Simulation summary

## ZrAu2 (I4/mmm)
HSE06, corrected for spin-orbit coupling results
formation energy from the elements: -0.7 eV per atom

## tetragonal potassium copper fluoride (I4/mcm, tetragonal)
HSEsol results
remark: the highest of several in any direction
zone-center LO phonon frequency: 570 cm⁻¹

## cesium tetrachlorocuprate (Cs2CuCl4) (Pnma, orthorhombic)
AM05 results
lattice parameter a: 9.986 angstrom
b-axis lattice constant: 7.735 angstrom
lattice parameter c: 12.423 angstrom
lab value: a = 9.753, b = 7.609, c = 12.394 Å (powder XRD, on the paper's own axes)

## titanium tetrabromide (TiBr4) (Pa-3, cubic)
vdW-DF-cx results
calculated E_gap: 2.7 eV

## cubic spinel zinc gallate
AM05 results
isotropic shear modulus: 82.2 GPa
tensile modulus (isotropic): 214 GPa
isotropic Poisson ratio ν: 0.304
C11: 252 GPa
C12: 147 GPa
C13: 147 GPa
lab value: Young's modulus = 227 GPa (polycrystal)

## barium neodymium zinc oxide BaNd2ZnO5 (I4/mcm, tetragonal)
r2SCAN0 results
static ε_r: 22
lab value: static permittivity = 22.6 (ceramic, microwave frequency)

## gamma′-trinickel aluminide (Pm-3m, cubic)
vdW-DF3-opt2 results
compressional wave velocity v_p: 6.41 km/s
transverse sound velocity v_t: 3.44 km/s
Debye temperature T_D: 505 K
lab value: Debye temperature = 438 K (from elastic constants, Leibfried method)

## AlB2-type MnB2 (P6/mmm)
PBE0 results
lattice parameter a: 3.029 angstrom
lattice parameter c: 3.120 angstrom
lab value: a = 3.008 Å (C32)

## thallium tantalum sulfide Tl3TaS4 (I-43m, cubic)
r2SCANh results
formation energy from the elements: -0.8 eV per atom

## C15 ScIr2 (Fd-3m)
DFT-LDA results
lattice parameter a: 7.275 angstrom
lab value: a = 7.346 Å (C15 Cu2Mg type)

## zinc-blende gallium nitride (F-43m, cubic)
vdW-DF3-opt2 results
remark: without LO-TO splitting
maximum zone-center phonon frequency (no LO-TO splitting): 529 cm⁻¹
lab value: highest zone-centre phonon = 552 cm⁻¹

## perovskite rubidium manganese fluoride (Pm-3m, cubic)
r2SCAN+D4 results
spin magnetic moment of Mn: 4.22 μB

## zinc-blende aluminum phosphide
DFT (PBE) results
lattice parameter a: 5.508 angstrom
lab value: a = 5.46 Å (cubic)

## Li2In2SiS6 (Cc, monoclinic), at the r2SCAN geometry
r2SCANh results
calculated E_gap: 3.3 eV
lab value: band gap = 3.61 eV

## Hg3AsS4Cl (P63mc, hexagonal), at the r2SCAN geometry
an optimally tuned hybrid with spin-orbit coupling results
calculated E_gap: 2.6 eV
lab value: optical gap = 2.41 eV (taken as an indirect gap, at room temperature, from a Tauc plot of absorption, on a single crystal)

## Bi12SiO20 (I23)
PBE+D3 results
mean atomic volume: 16 A^3/atom
lab value: volume = 15.63 Å³/atom (diffraction)

## delafossite silver gallium oxide (R-3m, rhombohedral)
r2SCAN meta-GGA results
incompressibility: 160 GPa
lab value: bulk modulus = 169 GPa (3-layer polytype, powder, synchrotron XRD to 9.7 GPa)

## potassium nonahydridorhenate (K2ReH9) (P-62m, hexagonal)
r2SCAN meta-GGA results
mean atomic volume: 12 A^3/atom
lab value: volume = 12.30 Å³/atom (diffraction)

## mercury indium sulfide (HgIn2S4) (Fd-3m, cubic)
r2SCAN meta-GGA results
lattice parameter a: 10.940 angstrom
lab value: a = 10.812 Å

## Tl-2212 (Tl2Ba2CaCu2O8) (I4/mmm, tetragonal)
RPBE results
calculated E_gap: 0.0 eV

## orthorhombic perovskite strontium plumbate, at the r2SCAN geometry
DD-r2SCANH with spin-orbit coupling results
calculated E_gap: 1.8 eV
lab value: band gap = 1.76 eV (optical)

## Gd(NO3)(OH)2 (P21, monoclinic)
rVV10 results
spin magnetic moment of Gd: 6.83 μB

## rock-salt rubidium bromide (Fm-3m, cubic)
BLYP results
isotropic shear modulus: 6.00 GPa
tensile modulus (isotropic): 15.1 GPa
isotropic Poisson ratio ν: 0.258
C11: 22.9 GPa
C12: 4.1 GPa
C13: 4.1 GPa
lab value: shear modulus = 6.46 GPa, Young's modulus = 16.71 GPa (NaCl structure, polycrystal, 298 K, Voigt-Reuss-Hill average of single-crystal constants, from single-crystal elastic constants), Poisson's ratio = 0.297 (rock salt, single crystal, 300 K, Hill average of measured single-crystal constants, ultrasonic pulse), C11 = 31.7 GPa (single crystal, 298 K, adiabatic), C12 = 4.8 GPa (single crystal)

## Gd-In compound GdIn3 (Pm-3m, cubic)
HSE06 hybrid DFT results
mean atomic volume: 25 A^3/atom

## orthorhombic germanium selenide, using the r2SCAN-rVV10 relaxed structure
QSGW results
calculated E_gap: 1.7 eV
lab value: band gap = 1.2 eV (optical)

## KY(TeO3)2 (Pnma, orthorhombic)
r2SCAN+D3 results
lattice parameter a: 13.473 angstrom
b-axis lattice constant: 6.011 angstrom
lattice parameter c: 8.400 angstrom
lab value: a = 13.563, b = 5.991, c = 8.56 Å (298 K, diffraction, on the paper's own axes)

## neodymium(III) telluride (Nd2Te3) (Pnma, orthorhombic)
r2SCAN+D3 results
mean atomic volume: 32 A^3/atom
lab value: volume = 31.72 Å³/atom (153 K, diffraction)

## Os2Si3 (Pbcn)
RPBE results
calculated E_gap: 0.8 eV
lab value: band gap = 2.3 eV (direct, approximate)

## Rb3Ta2AsS11 (Cc)
DFT-LDA results
mean atomic volume: 24 A^3/atom
lab value: volume = 25.67 Å³/atom (100 K, diffraction)

## strontium gold silicide SrAuSi3 (I4mm, tetragonal)
BLYP results
formation energy from the elements: -0.2 eV per atom

## chalcopyrite AgGaS2 (I-42d), on the r2SCAN+rVV10 structure
r2SCAN meta-GGA results
remark: of the electrons alone, at long wavelengths
real part of the refractive index: 2.50
linear birefringence: 0.0672
lab value: refractive index = 2.32 (chalcopyrite), size of the birefringence = 0.053 (single crystal, negative uniaxial)

## L10 iron platinum (P4/mmm, tetragonal)
r2SCAN+rVV10 results
net magnetic moment μ: 1.8 Bohr magnetons per atom
lab value: net moment = 1.7 μB/atom